Simulation summary

When OZn (P63mc) is measured, the volume is 11.90 Å³/atom (293 K, diffraction). B3 OZn was studied in rSCAN, where its volume equals 11.8 Å³ per atom.
Within GGA-PBEsol, rhombohedral CCa$_{2}$N$_{2}$O (R$\bar{3}$m) is found to have a C$_{13}$ of 61.28 GPa, a C$_{33}$ of 222.1 GPa, a C$_{44}$ of 8.74 GPa and a ν$_{H}$ of 0.376.
As measured, InPt3 (Pm-3m) has a volume of 15.86 Å³/atom (diffraction). Cu3Au-type InPt$_{3}$ was studied in rev-vdW-DF2, where its volume equals 16.3 Å³ per atom.
Within r²SCAN, rhombohedral BiNa$_{2}$O$_{6}$Ta (R3) (at 8 gigapascals) is found to have a computed direct band gap of 2.573 eV.
trigonal Ag$_{2}$LiLuP$_{2}$ (P$\bar{3}$m1) was studied in revTPSS (remark: doubtful: the gap is so narrow that the bands may be crossed or inverted), where its computed direct band gap equals 0.414 eV.
Within MACE-MPA-0 (machine-learned potential), trigonal BaBr$_{6}$LaNa (P3) is found to have a lowest zone-center optical phonon frequency (negative if imaginary) of 51.68 cm-1.
Measurements on Pt2V (Immm) find a volume of 14.39 Å³/atom (diffraction). orthorhombic Pt$_{2}$V (Cmcm) was studied in HSE, where its volume equals 14.5 Å³ per atom.
Within GGA-PBEsol, orthorhombic Cd$_{2}$S$_{2}$TeZn (Imm2) is found to have a θ$_{D}$ from the mean sound velocity of 219.3 K.
trigonal GeO$_{6}$SrTe (P312) was studied in HSE, where its computed direct band gap equals 5.287 eV.
Within GGA-PBEsol, trigonal IO$_{6}$PtRb (P312) is found to have a polycrystalline shear modulus in the Voigt-Reuss-Hill approximation of 25.26 GPa, an isotropic Young's modulus in the Voigt–Reuss–Hill (VRH) scheme of 65.92 GPa, a C$_{11}$ of 160.9 GPa, a C$_{12}$ of 82.47 GPa and a C$_{13}$ of 20.02 GPa.
cubic S$_{2}$Sn (Fd$\bar{3}$m) was studied in LDA (remark: doubtful: it includes the strain energy of another functional's geometry), where its energy relative to the 1T phase equals 3.75 meV per atom.
tetragonal AsCu$_{3}$Se$_{4}$ (I$\bar{4}$2m) was studied in r²SCAN, where its volume equals 21.4 Å³ per atom.
Within vdW-DF-C09, orthorhombic MgTe$_{2}$Zn (Pmc2$_{1}$) ((100) biaxial strain, ε = -1.2%) is found to have an elastic strain energy of 1.906 meV per atom and an average in-plane stress (σ$_{xx}$ + σ$_{yy}$)/2 (tensile > 0) of -0.792 GPa.
hexagonal Ga$_{3}$Ir$_{2}$Mg$_{3}$Rh (P$\bar{6}$2m) was studied in PET-OMAD-S (machine-learned potential), where its bulk modulus B$_{0}$ equals 126 GPa.
Within DSH, Mg3Hg2ZnSe6 (P3m1) is found to have a computed direct band gap of 1.513 eV.
Within Hartree-Fock, cubic LiNiScSi (F$\bar{4}$3m) ((001) biaxial strain, ε = -1.2%) is found to have a volume of 14.0 Å³ per atom.
orthorhombic Ba$_{2}$Bi$_{3}$ (Immm) was studied in PET-OMat-S (machine-learned potential) (remark: without LO-TO splitting), where its highest phonon wavenumber at q = 0 (without LO–TO splitting) equals 103 cm-1.
NiB (C2/m) was studied in r²SCAN, where its density of electronic states g(E) within roughly 0.4 eV on either side of the Fermi level equals 0.290 states/eV per atom and its maximum zone-centre vibrational frequency of the computational cell equals 771.7 cm-1.
Au5Ag (P2/m) was studied in HSE, where its volume equals 17.6 Å³ per atom.
Within GGA-PBEsol, ZnGa2SeSTe2 (P1, No. 1) ((100) plane strained biaxially by -1%) (remark: doubtful) is found to have a mean high-frequency relative permittivity of 9.256 and a long-wavelength refractive index n$_{∞}$ averaged over polarisation directions of 3.042.
Within LDA, tetragonal MnNi$_{2}$Pt (P4/mmm) is found to have a density of electronic states g(E) within roughly 0.2 eV on either side of the Fermi level of 1.264 states/eV per atom, an average band velocity magnitude at E$_{F}$ of 2.377 10⁵ m/s, a spin polarisation in the vicinity of the Fermi level of 29.98 % and a largest local spin magnetic moment μ$_{spin}$ of 2.969 μ_B.
Within LDA, cubic LiRbTe (F$\bar{4}$3m) is found to have an electron effective mass of 0.27 m₀.
Within r²SCAN, tetragonal BMgN$_{2}$Na (I$\bar{4}$m2) (uniaxial [001] strain of -2.25%) is found to have a lattice parameter along the a axis of 4.114 Å, a lattice parameter c of 8.652 Å, a volumetric mass density of 1.954 g/cm³, a mean nearest-neighbour (NN) spacing of 1.689 Å, a smallest first-neighbour distance of boron of 1.338 Å and a maximum first-shell bond length around boron of 1.338 Å.
orthorhombic BGa$_{3}$In$_{2}$Sb$_{6}$ (Pmm2) was studied in r2SCAN+SOC, where its formation energy per atom equals -0.03 eV atom⁻¹.